Computed values

Q: What does PBEsol give for tetragonal lanthanum yttrium aluminum oxide (LaYAl2O6) (I-42m)?
A: The calculated bandgap energy is 3.62 eV.

Q: What does PET-MAD-S 1.6+D3(BJ) (machine-learned potential) give for tetragonal silver copper bromide (AgCuBr2) (P-4m2)?
A: The E_form is -0.38 eV/atom.

In experiments on WO3 (P21/c), the volume is 13.24 Å³/atom (diffraction).
Q: What does PET-OMAD-S (machine-learned potential) give for ReO3-type WO3?
A: The cell volume per atom is 13.8 Å³ per atom.

Task: estimate the PBE result for L10 AuAg ((100) biaxial strain, ε∥ = +1%, ε⊥ = 0).
Answer: average nearest-neighbor distance 2.910 Å, minimum first-shell coordination distance d_min of Ag 2.910 Å and longest Ag bond length in the first coordination shell 2.966 Å

Q: What does PBEsol+D3(BJ) give for Ga2AlAs3 (Imm2) (+2% biaxial strain in the (001) plane)?
A: The directionally averaged hole effective mass (harmonic mean) is 0.123 m_0, the strain energy per atom is 6.022 meV per atom and the direction-averaged in-plane stress σip (positive for tension) is 2.114 GPa.

Q: What does r2SCAN give for Ba2CuSe3 (P-6) (at 3 GPa)?
A: The lattice constant a is 7.389 Å, the cell parameter along the c axis is 4.544 Å, the calculated density is 4.445 g/cc, the average nearest-neighbor distance is 2.545 Å, the minimum first-shell coordination distance d_min of Ba is 3.032 Å and the longest Ba bond length in the first coordination shell is 3.161 Å.

Task: estimate the SevenNet-0 (machine-learned potential) result for trigonal GeSi5C6 (P3m1).
Answer: cell volume per atom 10.8 Å³ per atom

Task: estimate the LDA result for rhombohedral ordered ZnSn0.5Ge0.5O3 (R3).
Answer: calculated smallest valence-to-conduction band gap at the same k-point 1.440 eV

Q: What does LAK give for rhombohedral Zr2AsO (R-3m) (pressure: 7.5 GPa)?
A: The average DOS within approximately ±0.2 eV of the Fermi level is 0.512 states/eV per atom and the average Fermi velocity is 4.830 10⁵ m/s.

Q: What does EAM (force field) give for trigonal Cu2Al3 intermetallic (P-3m1) ((0001) biaxial strain, ε∥ = +1.6%, ε⊥ = 0)?
A: The lowest zone-center optical phonon frequency (negative if imaginary) is 94.01 1/cm.

Q: What does PBEsol give for rhombohedral ordered Mg0.5Hg0.5Se0.5Te0.5 (R3m) (remark: doubtful: the gap is so narrow that the bands may be inverted)?
A: The electron band mass is 0.04 m_0.

Q: What does r2SCAN+D3(BJ)-ATM give for tetragonal ordered Sn0.5Si0.5O2 (P-42_1m)?
A: The shear modulus (VRH average) is 142.7 GPa, the modulus of elasticity (Hill average) is 359.5 GPa, the C11 is 330.2 GPa, the C12 is 183.3 GPa and the C13 is 171.1 GPa.

Task: estimate the SevenNet-l3i5 (machine-learned potential) result for Mg2AgSn2 (I41/amd) (+2.25% biaxial strain in the (100) plane).
Answer: cell volume per atom 24.3 Å³ per atom

Q: What does PBEsol give for cubic perovskite RbMgF3 (Pm-3m)?
A: The lowest zone-center optical phonon frequency (negative if imaginary) is 146.3 1/cm, the average high-frequency dielectric constant is 2.232, the zero-frequency electronic refractive index (directional average) is 1.494 and the extraordinary minus ordinary refractive index is 0.000.

Task: estimate the PET-MAD-S 1.6 (machine-learned potential) result for trigonal WReSe2Te2 (P3m1) (remark: doubtful: it includes the strain energy of another functional's geometry).
Answer: E_form -0.11 eV/atom

Q: What does MACE-MPA-0 (machine-learned potential) give for tetragonal Y4Pd4AlBi intermetallic (P4/m)?
A: The cell volume per atom is 22.6 Å³ per atom.